Experiment gives PdS (P42/m) a band gap of 1.6 eV (approximate, n-type). vysotskite (PdS) (uniaxial ε_[100] = +2.4%, ε⊥ = 0) was studied in WC, where its calculated band gap equals 0.00 eV.
Ga4TaNb3O16 (C2) (uniaxial strain ε = -2.4% along [001]) was studied in PBEsol (remark: doubtful), where its CBM effective mass equals 1.20 m_e.
Within PBEsol, Hf4FeZn3 (P4/mmm) (alternating spin-up and spin-down (100) planes) is found to have a mean density of states in a window of roughly ±0.4 eV centred on EF of 0.583 states/eV per atom, a highest spin moment of any atom of 0.506 μ_B and an energy relative to the ferromagnetically initialized state of 38.20 meV per Fe atom.
AgCuHgSnTe4 (I-4) (+1.5% uniaxial strain along [100]) was studied in SevenNet-0 (machine-learned potential), where its V/N equals 33.0 A^3/atom.
LaTiCu2Ni2 (P-3m1) was studied in OFR2, where its mean density of states in a window of roughly ±0.2 eV centred on EF equals 0.685 states/eV per atom.
CuHgTlTe3 (Cm) was studied in MACE-MPA-0 (machine-learned potential), where its minimum optical phonon frequency ω_min at the Γ point (imaginary modes negative) equals 28.51 cm^-1.
Within PET-MAD-S 1.6 (machine-learned potential), Ba2Pt4CuGe3 (P-4m2) is found to have a bulk modulus K of 97 GPa.
SnSi5C2 (Pmm2) (+5.4% shear strain between [010] and [100]) was studied in SCAN+rVV10, where its mean density of states in a window of roughly ±0.2 eV centred on EF equals 0.263 states/eV per atom, its strain energy Es equals 11.19 meV per atom and its shear component of the stress tensor equals 4.359 GPa.
MgZn7O8 (P3m1) was studied in LDA, where its hole conductivity effective mass (directional harmonic mean) equals 0.595 m_e.
Within PBEsol, MoCo4Cu (I422) (remark: doubtful: two programs disagree under PBEsol) is found to have a refractive index n (λ = 589 nm) of 4.091, an extinction coefficient at 589 nm of 4.229 and an extinction coefficient at 193 nm of 2.303.
Within HSE06, PdNiGe2 (P21/m) (P = 6 GPa) is found to have a mean density of states in a window of roughly ±0.2 eV centred on EF of 0.255 states/eV per atom.
GdSH (P-6m2) was studied in PBEsol, where its hole conductivity effective mass (directional harmonic mean) equals 0.153 m_e and its highest spin moment of any atom equals 6.802 μ_B.
Nb3Ti2Mo2 (R-3m) was studied in r2SCAN, where its calculated band gap equals 0.00 eV.
Sn3S (Pmm2) ((001) in-plane biaxial strain of +3%, no out-of-plane cell relaxation) was studied in r2SCAN, where its strain energy Es equals 18.30 meV per atom and its mean biaxial stress (tension positive) equals 3.365 GPa.
Within PBEsol, BaAu2VSe4 (I222) (alternating spin-up and spin-down (110) planes) is found to have a density of 7.200 g/cm³ and a mean nearest-neighbour distance of 2.498 Å.
Within HSE06, YPdAl5 (P4/mmm) is found to have a V/N of 18.2 A^3/atom.
Within r2SCAN, Ag2ZnSiSe2Te2 (C2) (+1% uniaxial strain along [100]) (remark: doubtful) is found to have a hole conductivity effective mass (directional harmonic mean) of 0.272 m_e.
Hf3GeC2 (P63/mmc) was studied in PBEsol, where its formation energy from the elements equals -0.98 eV/atom.
Cu2GeSSe2 (Cmc21) (+1.12% shear strain between [100] and [010]) was studied in HSE06, where its mean nearest-neighbour distance equals 2.313 Å, its shortest bond length from Cu to its first coordination sphere equals 2.306 Å and its longest Cu–neighbour distance in the first coordination sphere equals 2.471 Å.
Within PBEsol, Sr2AuAsO6 (C2/m) (+1.5% equibiaxial strain in (010)) is found to have a CBM effective mass of 3.70 m_e.
Within r2SCAN, CsAg2CdF5 (Immm) is found to have a formation energy from the elements of -1.96 eV/atom.
In the lab, CdO (Fm-3m) shows a volume of 12.95 Å³/atom (diffraction). CdO (R3m) was studied in PET-OMat-S (machine-learned potential), where its V/N equals 17.1 A^3/atom.
Within r2SCAN, MnFePd3Ni3 (C2/m) is found to have a V/N of 12.9 A^3/atom.
Within r2SCAN+SOC, ErPtSb (F-43m) is found to have a magnetic moment of 0.96 μB/atom.
WMoC (Pca21) (uniaxial strain ε = -1.6% along [001]) was studied in r2SCAN, where its longest C–neighbour distance in the first coordination sphere equals 2.130 Å and its average transverse strain equals 0.486 %.
Cs2AuH5 (I4mm) ((001) in-plane biaxial strain of -3%, no out-of-plane cell relaxation) was studied in optB88-vdW, where its hole conductivity effective mass (directional harmonic mean) equals 1.021 m_e, its strain energy Es equals 4.176 meV per atom and its mean biaxial stress (tension positive) equals -1.073 GPa.
Within GLLB-SC, SrCu2O2 (I41/amd) (uniaxial strain ε = +2.25% along [110]) is found to have a hole conductivity effective mass (directional harmonic mean) of 1.136 m_e.
Ti2Ir3Ru3 (P-3m1) was studied in LDA, where its V/N equals 13.8 A^3/atom.
Within BEEF-vdW, Ir4Pt3 (Imm2) is found to have a mean density of states in a window of roughly ±0.2 eV centred on EF of 1.304 states/eV per atom.
Within LDA, VPtGa (P63/mmc) (remark: not the ground state; doubtful) is found to have a mean density of states in a window of roughly ±0.2 eV centred on EF of 1.002 states/eV per atom.
Within PET-OMAD-S (machine-learned potential), Zn4P (Pm-3m) is found to have a V/N of 19.5 A^3/atom.
La2Au3Al4Ge (P-4m2) (-3% uniaxial strain along [100]) was studied in r2SCAN+SOC, where its mean density of states in a window of roughly ±0.2 eV centred on EF equals 0.359 states/eV per atom, its strain energy Es equals 6.738 meV per atom and its σ (uniaxial, tension positive) equals -3.521 GPa.